Relaxed structures from a DFT study of interstitial Au in Ga2O3 (R-3c)

They can include metastable forms and reference structures, such as a clean host or a free molecule. Learned potentials proposed many of the starting structures, and made any amorphous part.

A periodic cell (AuGa76O114, charge +3), relaxed in r2SCAN:
191
Lattice="7.4783 10.0743 4.4812 12.4638 -1.4392 -4.4812 -4.9855 11.5135 -4.4812" pbc="T T T"
O 5.756 10.208 -7.857
O 8.238 8.511 -7.845
O 8.501 11.531 -7.84
Ga 7.473 10.064 -7.009
Ga 9.805 14.403 -6.54
Ga 7.492 7.209 -6.436
Ga 9.938 11.439 -6.372
Ga 4.972 11.499 -6.42
O 9.231 4.439 -5.604
O 6.515 5.763 -5.633
O 11.469 5.774 -5.592
O 4.255 7.083 -5.618
O 9.218 7.064 -5.607
O 1.738 8.768 -5.588
O 6.722 8.764 -5.604
O 11.705 8.777 -5.606
O 8.972 10.035 -5.592
O 3.999 10.07 -5.609
O 1.737 11.38 -5.606
O 6.72 11.379 -5.612
O 11.692 11.415 -5.639
O 4.236 13.07 -5.585
O 9.209 12.983 -5.484
O 6.448 14.384 -5.517
O 11.454 14.429 -5.549
O 9.103 15.735 -5.442
Ga 7.492 4.309 -4.808
Ga 0 8.648 -4.778
Ga 4.993 8.648 -4.783
Ga 9.975 8.618 -4.763
Ga 2.528 12.924 -4.781
Ga 12.465 12.952 -4.774
Ga 12.328 4.35 -4.699
Ga 7.427 12.926 -4.722
Ga 9.966 17.311 -4.746
Ga 5.032 5.782 -4.237
Ga 9.937 5.784 -4.181
Ga -2.492 10.032 -4.177
Ga 2.49 10.092 -4.199
Ga 7.471 10.06 -4.178
Ga 12.464 10.065 -4.184
Ga 4.972 14.402 -4.15
Ga 12.475 18.714 -4.194
Ga 12.353 1.391 -4.084
Ga 9.969 14.407 -3.939
O 3.25 5.73 -3.477
O 8.457 -0.016 -3.372
O 8.237 3.003 -3.371
O 6.015 4.325 -3.443
O 8.229 5.639 -3.375
O 13.198 5.6 -3.353
O 10.729 7.329 -3.357
O -1.5 8.618 -3.354
O 8.465 8.637 -3.353
O 13.448 8.621 -3.376
O 3.493 8.676 -3.368
O 0.761 9.932 -3.354
O 5.742 9.946 -3.356
O 10.726 9.943 -3.374
O 3.247 11.646 -3.356
O 13.219 11.64 -3.384
O 0.997 12.932 -3.37
O -1.656 14.341 -3.404
O 3.232 14.272 -3.358
O 13.223 14.256 -3.381
O 15.713 15.962 -3.371
O 13.454 17.278 -3.389
O 10.737 18.586 -3.371
O 10.654 1.296 -3.333
O 10.899 4.335 -3.327
O 0.772 7.295 -3.322
O 5.742 7.33 -3.347
O 8.208 11.625 -3.343
O -1.739 11.65 -3.35
O 5.948 12.947 -3.327
O 10.958 12.937 -3.333
O 8.209 14.257 -3.307
O 5.725 15.978 -3.339
O 10.744 15.988 -3.321
O 8.455 17.296 -3.334
O 13.031 2.923 -3.095
Ga 5.088 2.864 -2.625
Ga 2.525 7.275 -2.588
Ga 14.962 11.513 -2.553
Ga 12.508 15.841 -2.557
Ga 9.934 2.868 -2.495
Ga -2.501 7.182 -2.54
Ga 7.491 7.209 -2.542
Ga 12.456 7.2 -2.524
Ga 0.014 11.506 -2.532
Ga 4.97 11.501 -2.525
Ga 9.953 11.484 -2.547
Ga 2.483 15.843 -2.541
Ga 7.454 15.859 -2.526
Ga 9.968 20.153 -2.546
Ga 2.647 4.315 -2.416
Ga 4.995 -0.004 -1.958
Ga 7.514 4.325 -1.982
Ga 12.486 12.924 -1.951
Ga 12.355 4.333 -1.855
Ga -0.014 8.641 -1.947
Ga 4.992 8.646 -1.949
Ga 9.975 8.632 -1.937
Ga 14.952 8.642 -1.945
Ga 7.434 12.94 -1.922
Ga 17.457 12.944 -1.938
Ga 2.502 12.968 -1.943
Ga 0.021 17.258 -1.944
Ga 4.982 17.271 -1.929
Ga 9.987 17.302 -1.935
O 4.411 4.277 -1.391
O 6.549 2.86 -1.152
O 16.661 5.854 -1.161
O 9.197 12.796 -1.158
O 11.729 14.525 -1.17
O 4.251 1.595 -1.128
O 1.666 2.87 -1.131
O -0.711 4.159 -1.064
O 9.212 4.194 -1.107
O 1.664 5.794 -1.07
O 6.795 5.899 -1.148
O 11.679 5.915 -1.101
O 3.961 7.177 -1.119
O 8.992 7.214 -1.108
O 13.97 7.196 -1.132
O 1.738 8.495 -1.128
O 6.709 8.5 -1.104
O 11.71 8.507 -1.121
O 16.696 8.487 -1.128
O 4.225 10.199 -1.116
O 9.206 10.199 -1.111
O 14.206 10.205 -1.134
O 1.502 11.531 -1.126
O 6.487 11.505 -1.091
O 11.485 11.489 -1.144
O 16.484 11.501 -1.128
O 4.229 12.824 -1.109
O 14.217 12.808 -1.141
O 1.716 14.536 -1.149
O 6.72 14.526 -1.098
O 3.999 15.833 -1.116
O 8.983 15.848 -1.147
O 1.736 17.136 -1.138
O 6.723 17.146 -1.095
O 4.229 18.839 -1.115
O 6.494 20.165 -1.105
Ga 9.969 14.378 -0.537
Ga 5.095 5.803 -0.4
Ga 2.541 1.309 -0.297
Ga 9.945 5.773 -0.274
Ga 2.491 10.115 -0.302
Ga 7.47 10.07 -0.289
Ga 12.475 10.067 -0.31
Ga 17.433 10.051 -0.302
Ga 4.979 14.399 -0.289
Ga 2.494 18.705 -0.301
Au 2.498 4.312 0.006
Ga 5.123 2.841 0.221
Ga 7.494 7.219 0.304
Ga 12.455 7.205 0.309
Ga 2.445 7.321 0.302
Ga 4.983 11.52 0.302
Ga 9.974 11.473 0.268
Ga 14.983 11.501 0.275
Ga 2.5 15.826 0.291
Ga 7.477 15.835 0.293
O 10.83 13.053 0.968
O 5.694 4.474 1.063
O 3.319 5.763 1.142
O 8.444 5.77 1.128
O 5.703 7.044 1.089
O 10.723 7.067 1.135
O 3.261 8.794 1.122
O 8.233 8.783 1.127
O 13.219 8.765 1.12
O 5.975 10.088 1.134
O 10.958 10.075 1.132
O 3.249 11.384 1.116
O 13.248 11.358 1.101
O 5.74 13.087 1.139
O 3.48 14.392 1.117
O 8.481 14.357 1.071
O 5.762 15.687 1.149
O 8.266 11.418 1.163
Ga 4.995 8.636 1.944
Ga 9.975 8.63 1.947
Ga 7.454 12.965 1.943
Ga 7.472 10.075 2.534
O 6.491 8.622 3.344
O 9.202 9.915 3.361
O 6.76 11.665 3.392

A periodic cell (AuGa76O114, charge +3, atomic moments summing to 1.9 μB), relaxed in r2SCAN:
191
Lattice="7.4783 10.0743 4.4812 12.4638 -1.4392 -4.4812 -4.9855 11.5135 -4.4812" pbc="T T T"
O 5.762 10.216 -7.862
O 8.224 8.509 -7.85
O 8.461 11.516 -7.84
Ga 7.483 10.08 -7.022
Ga 5.017 11.538 -6.468
Ga 7.489 7.203 -6.437
Ga 9.958 11.517 -6.422
O 1.661 8.754 -5.716
O 4.049 10.045 -5.744
O 1.754 11.47 -5.723
O 9.216 4.456 -5.611
O 11.481 5.741 -5.601
O 6.499 5.771 -5.604
O 4.204 7.088 -5.571
O 9.229 7.072 -5.617
O 6.741 8.769 -5.598
O 11.727 8.801 -5.619
O 8.994 10.078 -5.602
O 6.724 11.382 -5.591
O 11.739 11.369 -5.609
O 4.224 13.059 -5.589
O 9.223 13.076 -5.592
O 6.495 14.383 -5.609
O 11.485 14.385 -5.588
O 9.22 15.689 -5.609
Ga -0.063 8.59 -4.854
Ga 7.487 4.321 -4.791
Ga 5.021 8.646 -4.811
Ga 9.959 8.638 -4.777
Ga 2.479 13.012 -4.807
Ga 7.487 12.954 -4.782
Ga 12.465 12.958 -4.766
Ga 9.985 17.234 -4.782
Ga 12.436 4.303 -4.747
Ga 2.482 10.099 -4.673
Ga 12.475 1.44 -4.182
Ga 5.025 5.748 -4.22
Ga 9.964 5.763 -4.193
Ga -2.522 10.086 -4.209
Ga 7.49 10.077 -4.187
Ga 12.412 10.085 -4.163
Ga 4.99 14.403 -4.211
Ga 9.979 14.379 -4.177
Ga 12.501 18.703 -4.18
O 8.474 0.027 -3.416
O 10.733 1.322 -3.362
O 8.244 3.017 -3.361
O 5.986 4.312 -3.377
O 10.958 4.333 -3.36
O 3.335 5.453 -3.39
O 8.232 5.633 -3.376
O 13.234 5.658 -3.379
O 10.729 7.333 -3.382
O 0.582 7.387 -3.417
O 8.453 8.629 -3.364
O -1.526 8.677 -3.366
O 3.409 8.853 -3.445
O 10.699 9.944 -3.366
O 0.888 10.055 -3.362
O 3.268 11.538 -3.367
O -1.761 11.643 -3.372
O 8.224 11.643 -3.351
O 13.246 11.618 -3.386
O 1.014 12.947 -3.351
O 10.96 12.933 -3.369
O 5.981 12.981 -3.375
O 3.253 14.239 -3.365
O 8.242 14.26 -3.36
O 13.23 14.253 -3.365
O 5.737 15.959 -3.385
O 10.731 15.954 -3.354
O 15.713 15.967 -3.37
O 8.458 17.251 -3.373
O 10.739 18.556 -3.403
O 13.222 3.008 -3.344
O 5.7 7.352 -3.348
O 13.399 8.69 -3.256
O 5.739 9.943 -3.341
O -1.727 14.246 -3.348
O 13.45 17.266 -3.349
Ga 9.979 20.152 -2.794
Ga -2.508 7.192 -2.554
Ga -0.069 11.574 -2.566
Ga 5.064 11.561 -2.569
Ga 7.468 15.823 -2.556
Ga 4.987 2.886 -2.547
Ga 9.977 2.893 -2.542
Ga 14.962 2.856 -2.52
Au 2.48 7.144 -2.549
Ga 7.492 7.186 -2.542
Ga 12.437 7.183 -2.513
Ga 9.961 11.514 -2.533
Ga 14.965 11.544 -2.514
Ga 2.499 15.845 -2.542
Ga 12.471 15.819 -2.545
Ga 2.492 10.124 -2.256
Ga 4.959 0.021 -1.986
Ga 7.481 4.326 -1.965
Ga 12.461 12.952 -1.955
Ga 9.967 17.242 -1.968
Ga 4.966 17.26 -1.971
Ga 2.506 4.257 -1.942
Ga 12.468 4.304 -1.937
Ga -0.115 8.628 -1.947
Ga 5.081 8.611 -1.919
Ga 9.96 8.634 -1.943
Ga 2.507 13.045 -1.931
Ga 7.493 12.957 -1.947
Ga 17.455 12.965 -1.948
Ga 0.01 17.258 -1.925
Ga 14.954 8.633 -1.709
O 6.688 17.107 -1.16
O 4.236 1.568 -1.106
O 1.509 2.863 -1.114
O 6.488 2.904 -1.126
O -0.757 4.185 -1.114
O 4.237 4.18 -1.113
O 9.21 4.178 -1.13
O 6.728 5.893 -1.135
O 11.708 5.877 -1.132
O 16.711 5.874 -1.109
O 8.993 7.189 -1.127
O 13.963 7.174 -1.082
O 6.763 8.509 -1.111
O 11.691 8.496 -1.12
O 16.717 8.503 -1.088
O 1.682 8.722 -1.113
O 4.095 10.114 -1.128
O 9.213 10.206 -1.119
O 14.191 10.226 -1.089
O 1.661 11.47 -1.118
O 6.468 11.498 -1.125
O 11.476 11.513 -1.141
O 16.474 11.535 -1.121
O 4.239 12.79 -1.138
O 9.211 12.818 -1.117
O 14.201 12.83 -1.135
O 1.727 14.541 -1.116
O 6.718 14.509 -1.13
O 11.714 14.519 -1.15
O 3.998 15.816 -1.14
O 8.984 15.835 -1.099
O 1.748 17.14 -1.12
O 4.238 18.838 -1.13
O 6.522 20.164 -1.11
O 1.752 5.808 -1.012
O 4.064 7.236 -1.02
Ga 2.492 1.437 -0.295
Ga 5.023 5.724 -0.273
Ga 9.967 5.749 -0.312
Ga 7.49 10.079 -0.282
Ga 12.428 10.081 -0.313
Ga 17.475 10.102 -0.314
Ga 4.983 14.398 -0.303
Ga 9.977 14.377 -0.315
Ga 2.503 18.708 -0.304
Ga 2.497 10.082 0.161
Ga 4.981 2.879 0.292
Ga 7.488 7.193 0.295
Ga 12.439 7.169 0.299
Ga 9.961 11.503 0.294
Ga 5.024 11.558 0.32
Ga 14.946 11.552 0.294
Ga 2.499 15.839 0.294
Ga 7.455 15.798 0.27
Ga 2.529 7.123 0.374
O 5.755 4.434 1.124
O 3.508 5.716 1.147
O 8.461 5.75 1.106
O 5.759 7.054 1.128
O 10.717 7.064 1.119
O 8.226 8.768 1.12
O 13.199 8.768 1.075
O 5.932 10.063 1.092
O 10.944 10.064 1.116
O 8.217 11.386 1.112
O 13.205 11.396 1.101
O 10.724 13.041 1.126
O 5.759 13.11 1.113
O 3.478 14.389 1.098
O 8.466 14.41 1.137
O 5.728 15.705 1.11
O 3.225 8.701 1.233
O 3.324 11.403 1.221
Ga 9.958 8.629 1.937
Ga 5.015 8.614 1.972
Ga 7.486 12.965 1.95
Ga 7.487 10.079 2.532
O 6.73 11.648 3.342
O 6.508 8.639 3.355
O 9.222 9.944 3.352

A periodic cell (AuGa32O48, charge +2, atomic moments summing to 1 μB), relaxed in r2SCAN with forces of up to 0.14 eV/Å left:
81
Lattice="-4.9855 -8.6352 0 -9.971 0 0 -4.9855 -2.8784 -8.9624" pbc="T T T"
Ga -14.989 -8.692 -8.666
Ga -12.433 -4.375 -8.679
Ga -7.482 -4.369 -8.696
O -9.043 -9.841 -7.952
O -11.57 -8.709 -7.852
O -9.209 -7.212 -7.856
O -6.481 -5.764 -7.864
O -14.028 -4.842 -7.888
O -9.227 -4.505 -7.862
O -11.739 -2.76 -7.854
O -6.937 -2.701 -7.899
O -14.003 -10.094 -7.849
O -16.72 -8.802 -7.826
O -14.251 -7.214 -7.827
O -11.428 -5.837 -7.845
Au -4.983 -2.975 -7.286
Ga -12.544 -7.191 -7.073
Ga -7.418 -7.182 -7.071
Ga -9.974 -2.915 -7.041
Ga -9.985 -8.679 -6.722
Ga -17.367 -10.126 -6.415
Ga -12.536 -10.14 -6.41
Ga -14.945 -5.808 -6.448
Ga -9.972 -5.725 -6.43
O -15.67 -10.24 -5.614
O -8.369 -8.618 -5.612
O -13.193 -8.526 -5.626
O -15.972 -7.251 -5.621
O -10.813 -7.28 -5.602
O -13.182 -5.961 -5.605
O -8.239 -5.959 -5.646
O -5.748 -4.292 -5.561
O -10.734 -4.199 -5.631
O -13.383 -2.864 -5.579
O -8.479 -2.94 -5.617
O -10.8 -9.968 -5.487
Ga -14.949 -8.673 -4.805
Ga -7.492 -4.365 -4.813
Ga -12.449 -4.348 -4.809
Ga -9.995 -8.641 -4.308
Ga -4.982 -2.896 -4.302
Ga -12.483 -7.224 -4.199
Ga -7.472 -7.226 -4.211
Ga -9.962 -2.907 -4.184
O -3.967 -4.323 -3.451
O -6.529 -8.688 -3.415
O -14.224 -7.381 -3.427
O -11.668 -5.67 -3.42
O -6.745 -5.652 -3.412
O -8.988 -4.367 -3.405
O -11.689 -3.035 -3.361
O -6.711 -3.008 -3.441
O -9.214 -1.325 -3.381
O -9.147 -7.333 -3.261
O -4.271 -1.399 -3.258
O -11.542 -8.582 -3.198
Ga -4.972 -5.764 -2.816
Ga -9.97 -5.761 -2.526
Ga -7.497 -1.503 -2.545
Ga -2.49 -1.479 -2.544
Ga -14.965 -8.686 -1.974
Ga -7.488 -4.355 -2.02
Ga -12.441 -4.327 -2.007
Ga -9.998 -8.675 -1.729
O -13.408 -5.822 -1.303
O -5.711 -4.41 -1.278
O -5.816 -7.105 -1.247
O -8.214 -2.811 -1.209
O -13.266 -8.792 -1.077
O -8.245 -8.835 -1.129
O -10.728 -7.073 -1.084
O -8.434 -5.774 -1.114
O -10.729 -4.492 -1.14
O -3.251 -2.82 -1.104
O -10.954 -1.471 -1.121
O -6.002 -1.484 -1.079
Ga -7.522 -7.245 -0.351
Ga -12.475 -7.216 -0.328
Ga -9.934 -2.94 -0.339
Ga -4.985 -2.906 -0.313
Ga -4.991 -5.755 -0.195

A periodic cell (AuGa76O114, charge +2, atomic moments summing to 0.9 μB), relaxed in r2SCAN:
191
Lattice="7.4783 10.0743 4.4812 12.4638 -1.4392 -4.4812 -4.9855 11.5135 -4.4812" pbc="T T T"
O 8.235 8.508 -7.844
O 5.753 10.206 -7.848
O 8.489 11.524 -7.848
Ga 7.479 10.07 -7.011
Ga 9.859 14.406 -6.579
Ga 7.487 7.209 -6.434
Ga 4.977 11.501 -6.422
Ga 9.967 11.464 -6.403
O 9.228 4.44 -5.605
O 6.512 5.76 -5.625
O 11.463 5.78 -5.598
O 4.251 7.077 -5.613
O 9.213 7.067 -5.605
O 1.738 8.77 -5.592
O 6.722 8.766 -5.601
O 11.707 8.771 -5.604
O 4.001 10.071 -5.602
O 8.983 10.055 -5.6
O 1.736 11.378 -5.603
O 6.722 11.382 -5.611
O 11.706 11.392 -5.608
O 4.237 13.072 -5.591
O 9.219 13.005 -5.493
O 6.456 14.387 -5.531
O 11.473 14.427 -5.533
O 9.124 15.728 -5.462
Ga 7.491 4.311 -4.8
Ga 0 8.643 -4.779
Ga 4.989 8.642 -4.776
Ga 9.974 8.626 -4.772
Ga 2.525 12.926 -4.78
Ga 12.471 12.946 -4.77
Ga 12.363 4.357 -4.733
Ga 7.439 12.932 -4.737
Ga 9.97 17.305 -4.747
Ga 5.021 5.771 -4.225
Ga 9.942 5.78 -4.183
Ga -2.496 10.035 -4.181
Ga 2.492 10.081 -4.189
Ga 7.472 10.063 -4.183
Ga 12.464 10.068 -4.185
Ga 4.974 14.398 -4.16
Ga 12.472 18.714 -4.189
Ga 12.376 1.393 -4.125
Ga 9.972 14.399 -3.967
O 3.241 5.702 -3.47
O 8.456 -0.012 -3.366
O 8.239 3.004 -3.368
O 6.008 4.318 -3.432
O 8.229 5.636 -3.372
O 13.207 5.602 -3.356
O 0.76 7.316 -3.354
O 10.73 7.329 -3.36
O -1.506 8.62 -3.359
O 8.464 8.636 -3.36
O 13.446 8.628 -3.367
O 3.481 8.651 -3.358
O 0.759 9.936 -3.356
O 5.741 9.941 -3.358
O 10.727 9.939 -3.37
O -1.737 11.624 -3.358
O 3.253 11.642 -3.357
O 13.225 11.64 -3.373
O 1.005 12.926 -3.365
O 3.237 14.27 -3.358
O 13.228 14.254 -3.373
O 15.713 15.961 -3.37
O 13.455 17.276 -3.378
O 10.734 18.587 -3.361
O 10.672 1.297 -3.343
O 10.91 4.336 -3.342
O 5.74 7.323 -3.35
O 8.212 11.628 -3.349
O 5.951 12.947 -3.337
O 10.96 12.934 -3.331
O -1.636 14.229 -3.321
O 8.213 14.258 -3.315
O 5.728 15.972 -3.347
O 10.741 15.983 -3.322
O 8.456 17.291 -3.341
O 13.038 2.93 -3.128
Ga 5.067 2.864 -2.602
Ga 2.497 7.241 -2.556
Ga 12.504 15.837 -2.552
Ga 9.948 2.872 -2.51
Ga -2.5 7.186 -2.539
Ga 7.487 7.206 -2.542
Ga 12.46 7.197 -2.529
Ga 0.011 11.505 -2.531
Ga 4.977 11.5 -2.526
Ga 9.954 11.484 -2.547
Ga 14.966 11.516 -2.546
Ga 2.478 15.841 -2.542
Ga 7.456 15.856 -2.532
Ga 9.967 20.153 -2.538
Ga 2.595 4.307 -2.376
Ga 4.992 -0.003 -1.953
Ga 7.504 4.321 -1.972
Ga -0.008 8.643 -1.95
Ga 12.378 4.329 -1.879
Ga 4.985 8.638 -1.947
Ga 9.978 8.63 -1.944
Ga 14.953 8.642 -1.945
Ga 7.439 12.943 -1.931
Ga 12.486 12.923 -1.949
Ga 17.464 12.945 -1.939
Ga 2.503 12.963 -1.944
Ga 0.007 17.278 -1.944
Ga 4.979 17.267 -1.937
Ga 9.986 17.301 -1.935
O 4.41 4.27 -1.361
O 1.585 2.787 -1.203
O 1.647 5.904 -1.156
O 9.2 12.8 -1.159
O 11.729 14.521 -1.167
O 8.982 15.848 -1.152
O 4.245 1.593 -1.125
O 6.541 2.859 -1.139
O -0.713 4.168 -1.078
O 9.213 4.191 -1.113
O 6.782 5.897 -1.139
O 11.687 5.907 -1.109
O 16.682 5.88 -1.123
O 3.977 7.182 -1.111
O 8.996 7.208 -1.115
O 13.973 7.194 -1.129
O 1.738 8.519 -1.12
O 6.714 8.502 -1.114
O 11.711 8.505 -1.12
O 16.693 8.496 -1.122
O 4.229 10.2 -1.117
O 9.21 10.197 -1.121
O 14.207 10.206 -1.128
O 1.508 11.529 -1.122
O 6.488 11.507 -1.103
O 11.485 11.491 -1.139
O 16.482 11.508 -1.125
O 4.231 12.824 -1.111
O 14.215 12.81 -1.135
O 1.721 14.532 -1.144
O 6.716 14.527 -1.108
O 3.998 15.83 -1.118
O 1.731 17.138 -1.136
O 6.72 17.144 -1.107
O 4.228 18.832 -1.118
O 6.496 20.156 -1.115
Ga 9.969 14.384 -0.514
Ga 5.08 5.801 -0.36
Ga 2.526 1.327 -0.3
Ga 9.954 5.765 -0.282
Ga 2.495 10.113 -0.299
Ga 7.472 10.07 -0.295
Ga 12.474 10.067 -0.305
Ga 17.433 10.056 -0.299
Ga 4.98 14.397 -0.289
Ga 2.492 18.706 -0.3
Au 2.506 4.313 0.007
Ga 5.094 2.835 0.252
Ga 7.498 7.215 0.299
Ga 12.458 7.203 0.304
Ga 2.465 7.305 0.306
Ga 4.986 11.519 0.301
Ga 9.972 11.478 0.267
Ga 14.977 11.505 0.281
Ga 2.5 15.828 0.29
Ga 7.473 15.837 0.288
O 10.812 13.058 0.985
O 5.699 4.465 1.076
O 8.449 5.762 1.124
O 5.733 7.061 1.101
O 10.724 7.065 1.127
O 3.262 8.803 1.126
O 8.238 8.775 1.121
O 13.219 8.765 1.12
O 5.972 10.082 1.128
O 10.957 10.075 1.129
O 3.251 11.39 1.117
O 8.247 11.39 1.124
O 13.243 11.363 1.108
O 5.747 13.085 1.136
O 3.482 14.393 1.118
O 8.465 14.355 1.053
O 5.758 15.691 1.142
O 3.402 5.85 1.214
Ga 4.996 8.64 1.949
Ga 9.976 8.628 1.945
Ga 7.471 12.943 1.945
Ga 7.474 10.07 2.529
O 6.495 8.628 3.35
O 9.204 9.907 3.357
O 6.734 11.647 3.379

A periodic cell (AuGa76O114, charge +2, atomic moments summing to 1 μB), relaxed in r2SCAN:
191
Lattice="7.4783 10.0743 4.4812 12.4638 -1.4392 -4.4812 -4.9855 11.5135 -4.4812" pbc="T T T"
O 8.213 8.511 -7.852
O 5.76 10.216 -7.86
O 8.457 11.518 -7.844
Ga 7.48 10.081 -7.021
Ga 5.015 11.54 -6.467
Ga 7.48 7.2 -6.44
Ga 9.952 11.527 -6.428
O 1.658 8.755 -5.699
O 4.04 10.052 -5.747
O 1.748 11.472 -5.717
O 9.214 4.457 -5.616
O 11.469 5.747 -5.597
O 6.499 5.763 -5.604
O 4.203 7.081 -5.567
O 9.216 7.073 -5.614
O 6.734 8.769 -5.602
O 11.718 8.807 -5.61
O 8.989 10.081 -5.604
O 6.72 11.384 -5.593
O 11.733 11.375 -5.609
O 4.221 13.058 -5.587
O 9.216 13.081 -5.599
O 6.493 14.387 -5.612
O 11.482 14.392 -5.605
O 9.217 15.69 -5.609
Ga 7.491 4.316 -4.79
Ga 12.451 4.305 -4.761
Ga -0.082 8.59 -4.848
Ga 5.015 8.649 -4.808
Ga 9.953 8.637 -4.781
Ga 2.474 13.014 -4.803
Ga 7.483 12.957 -4.785
Ga 12.464 12.968 -4.779
Ga 9.987 17.23 -4.783
Ga 2.475 10.116 -4.654
Ga 12.476 1.444 -4.187
Ga 5.034 5.727 -4.216
Ga 9.967 5.762 -4.196
Ga -2.529 10.095 -4.201
Ga 7.486 10.077 -4.188
Ga 12.402 10.089 -4.159
Ga 4.99 14.396 -4.213
Ga 9.975 14.376 -4.192
Ga 12.499 18.701 -4.179
O 3.42 8.904 -3.453
O 8.472 0.028 -3.415
O 10.734 1.318 -3.362
O 8.252 3.009 -3.365
O 6.01 4.288 -3.38
O 10.956 4.329 -3.365
O 3.422 5.282 -3.398
O 8.236 5.632 -3.376
O 13.236 5.658 -3.384
O 5.702 7.347 -3.358
O 10.729 7.334 -3.381
O 0.517 7.416 -3.416
O 8.449 8.629 -3.366
O 10.688 9.943 -3.367
O 8.222 11.643 -3.353
O 13.246 11.624 -3.386
O -1.764 11.652 -3.369
O 10.957 12.927 -3.389
O 1.005 12.953 -3.353
O 5.976 12.972 -3.374
O 3.251 14.241 -3.367
O 8.24 14.256 -3.362
O 13.233 14.252 -3.384
O 5.734 15.952 -3.388
O 10.725 15.952 -3.36
O 15.712 15.967 -3.374
O 8.457 17.246 -3.365
O 10.739 18.552 -3.396
O 13.216 3.007 -3.344
O -1.547 8.7 -3.349
O 5.743 9.941 -3.344
O 0.885 10.054 -3.339
O 3.251 11.548 -3.344
O -1.735 14.254 -3.348
O 13.443 17.259 -3.347
O 13.382 8.725 -3.199
Au 2.476 7.125 -2.796
Ga 9.985 20.149 -2.781
Ga 4.964 2.886 -2.559
Ga -2.503 7.203 -2.556
Ga 5.054 11.549 -2.563
Ga -0.07 11.576 -2.558
Ga 7.467 15.818 -2.552
Ga 9.978 2.892 -2.545
Ga 14.964 2.885 -2.546
Ga 7.487 7.184 -2.545
Ga 12.442 7.178 -2.521
Ga 9.96 11.516 -2.535
Ga 14.969 11.546 -2.511
Ga 2.485 15.844 -2.548
Ga 12.464 15.806 -2.55
Ga 2.479 10.076 -2.218
Ga 4.955 0.018 -1.988
Ga 7.474 4.319 -1.967
Ga 12.472 4.309 -1.953
Ga 12.467 12.931 -1.97
Ga 17.459 12.968 -1.951
Ga 9.963 17.239 -1.956
Ga 4.96 17.255 -1.978
Ga 2.507 4.296 -1.947
Ga -0.08 8.623 -1.916
Ga 5.055 8.592 -1.913
Ga 9.959 8.627 -1.947
Ga 2.508 13.034 -1.936
Ga 7.493 12.956 -1.947
Ga 0.003 17.266 -1.948
Ga 14.951 8.625 -1.695
O 11.479 11.493 -1.157
O 11.726 14.496 -1.196
O 6.681 17.104 -1.168
O 4.237 1.553 -1.098
O 1.508 2.875 -1.115
O 6.487 2.898 -1.13
O -0.761 4.185 -1.115
O 4.237 4.164 -1.103
O 9.206 4.175 -1.133
O 1.722 5.838 -1.06
O 6.722 5.89 -1.139
O 11.706 5.873 -1.132
O 16.712 5.876 -1.107
O 4.058 7.229 -1.051
O 8.99 7.184 -1.13
O 13.959 7.168 -1.071
O 6.753 8.506 -1.117
O 11.683 8.484 -1.111
O 16.714 8.505 -1.08
O 4.106 10.127 -1.128
O 9.205 10.196 -1.119
O 14.198 10.225 -1.077
O 1.649 11.485 -1.112
O 6.468 11.498 -1.125
O 16.477 11.539 -1.123
O 4.24 12.797 -1.133
O 9.212 12.808 -1.123
O 14.205 12.823 -1.137
O 1.728 14.538 -1.127
O 6.715 14.508 -1.131
O 3.993 15.816 -1.144
O 8.99 15.822 -1.09
O 1.743 17.143 -1.127
O 4.233 18.836 -1.132
O 6.516 20.162 -1.108
O 1.658 8.784 -0.996
Ga 2.491 1.445 -0.304
Ga 4.999 5.739 -0.287
Ga 9.965 5.743 -0.315
Ga 7.478 10.071 -0.283
Ga 12.43 10.069 -0.316
Ga 17.471 10.106 -0.314
Ga 10.009 14.348 -0.305
Ga 4.982 14.4 -0.301
Ga 2.497 18.706 -0.306
Ga 2.51 7.169 0.232
Ga 2.466 10.1 0.192
Ga 4.975 2.882 0.284
Ga 7.481 7.189 0.29
Ga 12.44 7.162 0.3
Ga 9.95 11.465 0.291
Ga 14.94 11.55 0.299
Ga 5.02 11.559 0.316
Ga 2.498 15.839 0.285
Ga 7.462 15.795 0.274
O 5.747 4.439 1.118
O 8.456 5.745 1.101
O 3.487 5.753 1.119
O 5.76 7.059 1.13
O 10.715 7.055 1.118
O 8.223 8.761 1.121
O 13.205 8.759 1.081
O 10.945 10.036 1.113
O 5.926 10.062 1.093
O 8.203 11.371 1.111
O 13.199 11.39 1.102
O 10.706 12.951 1.141
O 5.761 13.108 1.113
O 3.477 14.391 1.097
O 8.463 14.398 1.13
O 5.727 15.707 1.107
O 3.216 8.71 1.241
O 3.325 11.414 1.225
Ga 9.954 8.618 1.941
Ga 4.997 8.613 1.963
Ga 7.492 12.962 1.952
Ga 7.479 10.076 2.53
O 6.727 11.646 3.344
O 6.502 8.637 3.355
O 9.217 9.944 3.352
